Simulation summary

SrZn<sub>2</sub>N<sub>2</sub> (space group P-3m1) by revTPSS → theoretical energy gap 0.45 eV [measured: band gap = 1.6 eV (powder)]
Ag2Al2SSe3 (space group C2) by r2SCAN (remark: doubtful) → m<sub>h</sub>* (harmonic average over directions) 0.589 mₑ